Calculations on Ru₇Rh₂Pt₅ (P3m1, No. 156) with DFT-PBEsol yield a computed band gap of 0.00 eV.
With DFT-PBEsol, we obtain for B1 LuS a volume of 18.7 Å³/atom. As measured, LuS (Fm-3m) has a volume of 19.12 Å³/atom (diffraction).
Calculations on Ag2BiPS4 (C2/m) with PET-OMat-S+D3(BJ) (machine-learned potential) yield a shear modulus (Hill average) of 22.48 GPa, a Young's modulus (Hill average) of 61.21 GPa, a Poisson's ratio (Hill average) of 0.361, a longitudinal speed of sound in a polycrystal of 4.047 km/s, a transverse speed of sound in a polycrystal of 1.887 km/s and an elastic Debye temperature of 236.3 K.
With Stillinger-Weber (force field), we obtain for zinc-blende CdSe (F-43m) a volume of 27.7 Å³/atom. Experimentally, CdSe (P63mc) has a volume of 28.05 Å³/atom (diffraction).